At the HSE06+D3(BJ) level, Re1 S3 Se1 V1 [#156] (remark: doubtful: a missing or small moment may come from starting with too little spin, or none) shows a formation energy per atom of -0.7 eV/atom.
According to r2SCAN+rVV10+SOC, Br2 Ca1 Cd1 [#166] has a hole effective mass (harmonic mean over directions) of 0.828 m_0.
At the PBEsol level, epsilon-bismuth sesquioxide (+3% biaxial strain in the (100) plane) (remark: without LO-TO splitting) shows a highest Γ-point phonon frequency of 577 1/cm.
According to PET-OMat-S (machine-learned potential), Pb2 Pt1 Rh1 Ti2 [#187] (on the lattice of Ti2RhPtAl2) (remark: without LO-TO splitting) has a highest Γ-point phonon frequency of 316 1/cm.
At the LDA level, Sn3GeSi10 [R3m] (remark: doubtful: it includes the strain energy of another functional's geometry) shows a formation energy per atom of 0.1 eV/atom.
At the MACE-MPA-0 (machine-learned potential) level, Ir2Ni4In2BC [I4/mmm] shows a compression modulus of 172 GPa.
According to HSE06, N3 Nb5 Ta1 [#8] has an average volume per atom of 13 A^3/atom.
According to HLE16, Li2PtO3 (lithium platinate) [#12] (+1.5% uniaxial strain along [100]) has an average electronic part of the relative permittivity of 5.272 and a zero-frequency electronic refractive index (directional average) of 2.296.
According to PBEsol, Fe1 Mn2 Ti3 [#123] (remark: without LO-TO splitting) has a highest Γ-point phonon frequency of 336 1/cm.
At the PET-MAD-S 1.6 (machine-learned potential) level, C1 Ge1 Si5 Sn1 [#25] (+6.75% shear strain between [001] and [010]) shows a frequency of the lowest Γ-point optical mode (negative values denote imaginary frequencies) of 78.56 1/cm.
According to PET-OMat-S (machine-learned potential), SnSe2 (stannic selenide) [#122] (-1.5% uniaxial strain along [110]) has a frequency of the lowest Γ-point optical mode (negative values denote imaginary frequencies) of 37.23 1/cm.
According to PET-MAD-S 1.6 (machine-learned potential), Ag1 In1 Y2 [#123] has a compression modulus of 60 GPa.
According to PBEsol, K1 Nb2 O6 Sr1 [#123] has an a-axis length of 5.658 angstrom, a c of 4.001 angstrom, a mass per unit volume of 5.295 g/cm³ and an average nearest-neighbor distance of 2.163 angstrom.
At the PET-OMAD-S (machine-learned potential) level, Lu3 N2 [#164] shows a formation energy per atom of -1.4 eV/atom.
According to PBEsol, As2 Ga2 In3 P3 [#160] has an elastic stiffness constant C44 of 30.08 GPa, a ν (Hill average) of 0.281, a Vickers hardness (empirical model) of 5.082 GPa, a polycrystalline longitudinal sound velocity of 4.719 km/s, a transverse acoustic velocity vT in polycrystalline form of 2.604 km/s and a θD from elastic constants of 298.2 K.
According to mBEEF, Al1 Mg3 Y4 [#123] has an average volume per atom of 26 A^3/atom.
At the RPA@r2SCAN level, Ga3 N4 Y1 [#25] shows a formation energy per atom of -0.7 eV/atom.
According to HSE12s, Si5C3 [R3m] (+2% uniaxial strain along [0001], other dimensions held) has a computed bandgap of 0.0 eV.
At the r²SCAN level, Fr2RbH3 [I4/mmm] (-3% biaxial strain in the (100) plane, other dimensions held) shows a static dielectric constant κ of 9.
At the r²SCAN level, Ag1 Co2 Zr2 [#71] (+1.5% biaxial strain in the (001) plane, other dimensions held) (remark: without LO-TO splitting) shows a highest Γ-point phonon frequency of 292 1/cm.
At the r2SCAN+D3(BJ)+SOC level, S3 Se1 V1 W1 [#156] shows a N(E) within ~0.2 eV of EF of 0.120 states/eV per atom, a highest spin moment of any atom of 1.006 Bohr magnetons and a maximum magnitude of the site-projected orbital moment of 0.007 Bohr magnetons.
According to HSE06, Fe2Si (diiron silicide) [#164] (+1.5% shear strain between [0001] and [11-20]) has a magnetic moment of 1.6 μB per atom.
At the HSE06 level, Ni1 Pd2 [#139] (+3% uniaxial strain along [001]) shows a N(E) within ~0.2 eV of EF of 0.297 states/eV per atom, a spin polarization P close to the Fermi level of -31.76 %, a highest spin moment of any atom of 1.368 Bohr magnetons, an energy difference ΔE with respect to the unstrained lattice of 4.758 meV/atom and a uniaxial stress σ (positive in tension) of 3.981 GPa.
At the r²SCAN level, Hg3 Mg1 S2 Te2 [#38] (on the lattice of CdHg3S2Te2) shows a frequency of the lowest Γ-point optical mode (negative values denote imaginary frequencies) of 14.03 1/cm.
Experimentally, SrPbO3 (Pnma) has a volume of 14.54 Å³/atom (diffraction). At the LDA level, SrPbO3 (strontium metaplumbate) [#140] shows an average volume per atom of 15 A^3/atom.
At the r²SCAN level, Cu4SnSb10 [R3m] shows a mass per unit volume of 5.516 g/cm³, an average nearest-neighbor distance of 2.540 angstrom, an a-axis length of 8.763 angstrom, a c of 21.60 angstrom and a Sb-site bond distance averaged over the first neighbor shell of 2.718 angstrom.
According to B3LYP, In6WO12 [R-3] (+3% biaxial strain in the (0001) plane, other dimensions held) has a computed bandgap of 3.4 eV.
According to PBEsol+D3(BJ), Be2 Se1 Te1 [#115] has a computed bandgap of 1.7 eV.
At the HSE06+BSE level, Ba1 O6 Sr1 Zr2 [#44] shows an EB of the lowest-lying direct exciton of 0.513 eV and a 589 nm refractive index with excitonic contributions included of 2.213.
According to r2SCAN+D3(BJ), Ge1 Hf2 N4 [#122] has a hole effective mass (harmonic mean over directions) of 0.865 m_0 and a highest Γ-point phonon frequency of the simulation cell of 802.0 1/cm.
According to TASK, Pb4SSe2Te [Pmm2] has a hole effective mass (harmonic mean over directions) of 0.195 m_0.
At the r²SCAN level, Se1 Te2 Zn3 [#115] shows an average volume per atom of 27 A^3/atom.